{"formula": "chalcopyrite CdSnAs₂", "xc": "r2SCANh", "computed direct gap E_g^dir [eV]": 0.36, "ρ [g/cm³]": 5.62, "formation energy ΔE_cp relative to the most competing phases [meV atom⁻¹]": -66, "experimental value": "band gap = 0.26 eV (chalcopyrite, 298 K), density = 5.72 g/cm³ (chalcopyrite)"}
{"formula": "SmCoC₂", "sg": "#9", "xc": "r2SCAN+rVV10", "modulus of rigidity [GPa]": 95, "Young's modulus [GPa]": 243}
{"formula": "ZnPo", "sg": "#216", "xc": "the study of doping limits (r2SCAN, against HSE06's band edges)", "n-type doping limit below the conduction band minimum [eV]": -0.71, "p-type pinning level E_pin − E_VBM [eV]": -0.42}
{"formula": "AlS", "sg": "P63/mmc", "case": "face: (2 1 3)", "xc": "r2SCAN+rVV10, with faces that a learned potential relaxed and DFT didn't", "energy of formation of a 5 nm nanocrystal based on surface slabs optimised with an ML potential instead of DFT [eV/atom]": -0.927}
{"formula": "Li₂Pt₃B (110)", "sg": "#212", "xc": "r2SCAN", "E_surf [J m-2]": 1.28}
{"formula": "Cu₂ZnSnTe₃Se", "sg": "#1", "xc": "HSE06", "volume [Å³ per atom]": 27.6}
{"formula": "Zr₄CuN₂", "sg": "#63", "case": "interstitial P atom (Pᵢ)", "xc": "r2SCAN", "remark": "with one N atom pushed out of its site", "relaxation volume Ω_rel of an interstitial phosphorus atom [Å3]": 23.5}
{"formula": "SrAg2", "sg": "Imma", "case": "(031) surface", "xc": "r2SCAN", "E_surf [J m-2]": 0.75}
{"formula": "SrMg₆In₂ (111)", "sg": "#123", "xc": "r2SCAN", "E_surf [J m-2]": 0.74}
{"formula": "BaCuTe₂ (102̄)", "sg": "#14", "xc": "r2SCAN", "E_surf [J m-2]": 0.18}
{"formula": "ordered PbHf₀.₄Ti₀.₆O₃", "sg": "#25", "xc": "r2SCAN", "volume [Å³ per atom]": 13.5}
{"formula": "La₃WSi₆O₁₈", "sg": "#143", "xc": "r2SCAN", "modulus of rigidity [GPa]": 36, "Young's modulus [GPa]": 94}
{"formula": "ordered Mg₀.₂₅Zn₀.₇₅Te", "sg": "#31", "xc": "r2SCAN+rVV10", "volume [Å³ per atom]": 29.4}
{"formula": "TmNi2P2", "sg": "I4/mmm", "xc": "r2SCAN", "ρ [g/cm³]": 8.53, "density of states at the Fermi level [per eV per atom]": 0.28}
{"formula": "Sc₈NiCu₂", "sg": "#12", "xc": "r2SCAN", "remark": "the magnetic order is undecided", "net spin moment [μB per atom]": 0.16}
{"formula": "gahnite (ZnAl₂O₄)", "xc": "a hybrid's calculation of manganese's light (HSE06 ΔSCF on r2SCAN+U's structure, scaled to measurement)", "Mn²⁺ emission energy [eV]": 2.393}
{"formula": "InNbO₃", "sg": "#1", "xc": "HSE06", "net spin moment [μB per atom]": 0.00}
{"formula": "La₃Mg₂ (001)", "sg": "#139", "xc": "RPBE", "remark": "relaxed again to a volume 8% larger than its try's", "energy of hydrogen adsorption with the revised Perdew–Burke–Ernzerhof (RPBE) functional [eV]": -0.53}
{"formula": "Ti5Se4", "sg": "I4/m", "case": "(110) surface", "xc": "RPBE", "energy of hydrogen adsorption with the revised Perdew–Burke–Ernzerhof (RPBE) functional [eV]": 0.03, "energy of sulfur adsorption with the revised Perdew–Burke–Ernzerhof (RPBE) functional [eV]": -1.24, "ΔE_H* − ΔE_S* (RPBE) [eV]": 1.26}
{"formula": "FeIr3", "sg": "Pm-3m", "case": "(221) surface", "xc": "r2SCAN", "E_surf [J m-2]": 2.58}
{"formula": "Ca₂V₃O₈", "sg": "#12", "xc": "r2SCAN+rVV10", "splitting between the lowest and next conduction bands at the conduction band minimum [eV]": 0.71, "minimum energy spacing between the highest and second-highest valence bands near the band edge [eV]": 0.05, "hole effective mass in the lightest direction [m₀]": 2.32, "depth of the highest opposite-spin valence state below the valence band maximum [eV]": 2.21, "separation ΔE between the top valence band and the next lower band at the hole band edge [eV]": 0.22}
{"formula": "GdMnO₄", "sg": "#141", "case": "element: O, face: (1 0 0)", "xc": "r2SCAN+U", "formation energy of a surface O vacancy [eV]": 1.83}
{"formula": "double perovskite La₂ZnRhO₆", "case": "double counting: following, kelvin: 600", "xc": "r2SCAN+DMFT at 600 K, paramagnetic", "largest PM-state long-lived site magnetic moment along one axis calculated with DMFT [μ_B]": 0.77}
{"formula": "(CS₂)(S₁₂)", "sg": "#166", "case": "(134̄1) face", "xc": "r2SCAN+rVV10", "E_surf [J m-2]": 0.16}